TiCoNiSi$_{6}$ (space group P3m1), +1.5% [0001]/[11-20] shear strain
functional: DFT-PBEsol
mean nearest-neighbour distance: 2.311 Å
shortest Si–neighbor distance in the first coordination shell: 2.251 Å
maximum first-shell bond length around silicon: 2.870 Å

In$_{3}$PAs$_{2}$ (space group P3m1), under uniaxial strain of -2% in the [0001] direction
functional: TPSS
remark: doubtful: the gap is so narrow that the bands may be crossed or inverted
calculated minimum direct energy gap: 0.064 eV
experiment: unstrained In3PAs2 (alloy, F-43m): band gap = 0.7 eV (0 K, transmission edge and photoluminescence)

beta-SnS (space group Cmcm)
functional: HSE06@PBE
remark: doubtful
calculated minimum direct energy gap: 1.391 eV
experiment: SnS (orthorhombic, Pnma): smallest direct gap = 1.3 eV (bulk)

GeSiCSn (space group Pmm2), at p = 5 GPa
functional: RPBE
volume: 18 Å^3/atom